First-principles data

crystal  space group  case  method  remark  result  observed
Cu2InGaO4  P-3m1, trigonal  strained +2.25% in shear between [1-100] and [0001]  PBEsol  -  calculated minimum direct energy gap 0.981 eV  -
GeSiO4  I-4m2  -  PBEsol  doubtful  reciprocal of the direction-averaged inverse hole effective mass 2.485 m0  -
MnNF  Pmn2_1, orthorhombic  under uniaxial strain of -2% in the [001] direction  PBEsol  -  unit cell dimension a 2.860 Å; unit-cell edge length b 9.681 Å; c lattice constant 4.504 Å; crystal density 4.685 g/cm^3; nearest-neighbor distance averaged over all atoms 1.845 Å; d_min(F–first shell) 1.947 Å  -
MgLaLuO4  I4mm, tetragonal  -  PBEsol  -  formation enthalpy -3.22 eV per atom  -
CaTl2Si2  P4mm, tetragonal  +1% biaxial (110) strain at constant perpendicular cell length  PBE  -  strain energy 1.424 meV/atom; mean in-plane stress σ_∥ (positive = tensile) 0.694 GPa  -
Al2PAs  R3m, rhombohedral  under biaxial strain of -1.2% in the (0001) plane  PET-MAD-S 1.6 (machine-learned potential)  -  cell volume per atom 21.3 A^3/atom  -
V2SiN2S2  P-6m2  -2.4% biaxial strain in the (0001) plane  MACE-MPA-0 (machine-learned potential)  -  cell volume per atom 11.3 A^3/atom  -
ScSbSeTe2  -  sheet  PBEsol  -  calculated minimum direct energy gap 1.181 eV  -
PbTiO2Se  Pmm2, orthorhombic  -  SevenNet-0 (machine-learned potential)  -  cell volume per atom 18.4 A^3/atom  -
MoFe2B4  Immm, orthorhombic  under biaxial strain of +2.25% in the (100) plane  PBE  -  density of electronic states g(E) within roughly 0.2 eV on either side of the Fermi level 0.506 states/eV per atom; spin polarization ratio near the Fermi energy -57.69 %; largest on-site spin moment 0.781 μ_B; mean in-plane stress σ_∥ (positive = tensile) 12.57 GPa  -
A15 V3Pt  -  -  PBEsol  doubtful: it includes the strain energy of another functional's geometry  formation enthalpy -0.44 eV per atom  -
SbGa2AlN4  P-42m, tetragonal  -  PET-MAD-S 1.6 (machine-learned potential)  -  cell volume per atom 12.6 A^3/atom  -
zircon-type cerium vanadate  -  +1.6% biaxial (100) strain at constant perpendicular cell length  PBE  -  largest on-site spin moment 0.809 μ_B; strain energy 5.895 meV/atom; mean in-plane stress σ_∥ (positive = tensile) 4.248 GPa  -
ScCu2AlO4  P312  -  SevenNet-0 (machine-learned potential)  without LO-TO splitting  maximum zone-center phonon frequency (no LO-TO splitting) 717 1/cm  -
ZrSnO4  C2, monoclinic  under biaxial strain of +1% in the (001) plane  LDA  doubtful  reciprocal of the direction-averaged inverse hole effective mass 4.222 m0  -
KAs4O6I  P6/mmm, hexagonal  under biaxial strain of +1.5% in the (0001) plane  PBEsol  -  reciprocal of the direction-averaged inverse hole effective mass 0.885 m0; strain energy 4.608 meV/atom; mean in-plane stress σ_∥ (positive = tensile) 2.697 GPa  -
Ge3Si7  Cm, monoclinic  -  GFN1-xTB (tight binding)  -  electron effective mass 0.33 m0  -
GeSi3  R3m  -3% biaxial strain in the (0001) plane  PET-OMat-S (machine-learned potential)  without LO-TO splitting  maximum zone-center phonon frequency (no LO-TO splitting) 512 1/cm  Si0.75Ge0.25 (diamond-type random alloy, Fd-3m): highest zone-centre phonon = 502 cm⁻¹ (film, 300 K, Raman scattering)
NiPdAs  P-62m, hexagonal  -  RPBE  -  density of electronic states g(E) within roughly 0.2 eV on either side of the Fermi level 0.645 states/eV per atom  -
Cs2CuF6  Fm-3m, cubic  under uniaxial strain of -1% in the [111] direction  vdW-DF-cx  doubtful  cell volume per atom 18.2 A^3/atom  unstrained Cs2CuF6 (Fm-3m): volume = 19.41 Å³/atom (diffraction)
tantalum disulfide (TaS2)  -  sheet, under an in-plane biaxial strain of +0.75%  r2SCAN  -  density of electronic states g(E) within roughly 0.2 eV on either side of the Fermi level 0.534 states/eV per atom; strain energy 1.212 meV/atom; mean in-plane 2D stress (positive = tensile) 0.898 N/m  -
LiSbTe2  R-3m  -  LDA  -  cell volume per atom 27.1 A^3/atom  -
Ba2HfZrO6  P4/mmm  -  PBEsol  -  unit cell dimension a 4.172 Å; c lattice constant 8.347 Å; crystal density 7.319 g/cm^3; nearest-neighbor distance averaged over all atoms 2.254 Å  -
AuGaC2O6  R-3, rhombohedral  -  r2SCAN  doubtful  reciprocal of the direction-averaged inverse hole effective mass 2.666 m0  -
Al6Te3SeS2  -  sheet  GLLB-SC  -  calculated minimum direct energy gap 2.998 eV  -
Ti2NbCN2  Imm2, orthorhombic  -  PBEsol  -  cell volume per atom 9.9 A^3/atom  -
ScPtSb  F-43m  on the lattice of YPtSb  PBE0  -  calculated VBM–CBM gap 1.30 eV  -
NaAgO  P-42m, tetragonal  -  PBE  -  cell volume per atom 19.7 A^3/atom  NaAgO (I-4m2): volume = 17.37 Å³/atom (diffraction)
Pb2BiNbO6  P4/mmm, tetragonal  at a pressure of 6 GPa  r2SCAN  -  cell volume per atom 14.6 A^3/atom  -
InNbC2  P3m1  P3m1 order with 38% unlike pairs  PBEsol  -  formation enthalpy 0.60 eV per atom  -
Ga4Al2N3P3  P3m1, trigonal  +2% biaxial (0001) strain at constant perpendicular cell length  PBEsol  -  calculated VBM–CBM gap 0.00 eV  -
Ba2CoCuO6  P-3m1  -3% uniaxial strain along [0001]  PBEsol  doubtful  mean strain normal to the load axis 0.569 %  -